GFN1-xTB (tight binding) gives In5Ga2AlN8 (P3m1, no. 156) (+3.38% [1-100]/[11-20] shear strain) a strain-induced change in total energy of 2.015 meV atom⁻¹ and a shearing stress of 1.173 GPa.

r2SCAN gives HfZnGa (P6_3/mmc, no. 194) (keeping the TiZnGa lattice) a calculated E_gap of 0.0 eV.

PET-OMat-S (machine-learned potential) gives Sr2IrPt (R3m, no. 160) an elastic stiffness coefficient c11 of 105.0 GPa, an elastic stiffness coefficient c12 of 44.96 GPa, an elastic stiffness coefficient c13 of -0.09 GPa, an elastic stiffness coefficient c33 of -0.44 GPa and an elastic stiffness coefficient c44 of -0.04 GPa.

TM predicts that B19 VPt has a density of electronic states g(E) within roughly 0.2 eV on either side of the Fermi level of 0.994 states/eV per atom and an average band velocity magnitude at EF of 3.154 10⁵ m/s.

LDA predicts that CaAu5Si2 (Immm, no. 71) has a density of electronic states g(E) within roughly 0.2 eV on either side of the Fermi level of 0.318 states/eV per atom.

SCAN predicts that Ga2NP (Pmma) (remark: doubtful: the cells may differ in a second way, such as a distortion that only some of them made, so their differences needn't come from the stated change) has a density of electronic states g(E) within roughly 0.2 eV on either side of the Fermi level of 0.061 states/eV per atom.

r2SCAN gives cubic PbVO3 (Pm-3m, no. 221) a reflectance R at λ = 589 nm of 23.66 %, an optical constant n at 589 nm of 2.869, a 589 nm extinction coefficient of 0.254, an optical constant n at 193 nm of 2.069 and a 193 nm extinction coefficient of 1.743.

In experiments on YbPd3B (Pm-3m), the volume is 13.66 Å³/atom (diffraction). HSE06 predicts that YbPd3B (Pm-3m, no. 221) has a volume per atom of 16 A^3/atom.

PET-OMat-S (machine-learned potential) predicts that Ta4VW5 (P4/mmm, no. 123) has a lowest q = 0 optical phonon frequency ν_opt (minus sign if imaginary) of 36.06 cm⁻¹.

r2SCAN gives CaY2O4 (Fd-3m, no. 227) an incompressibility of 121 GPa.

HSE06 predicts that SrSc2FeO6 (R-3, no. 148) has a largest atomic spin magnetic moment of 2.048 μB.

PET-MAD-S 1.6 (machine-learned potential) gives TiV3Rh12 (Im-3m, no. 229) a vL (polycrystal) of 6.136 km s⁻¹, a vt (polycrystal) of 3.515 km s⁻¹ and a Debye temperature ΘD from the average sound velocity of 487.7 K.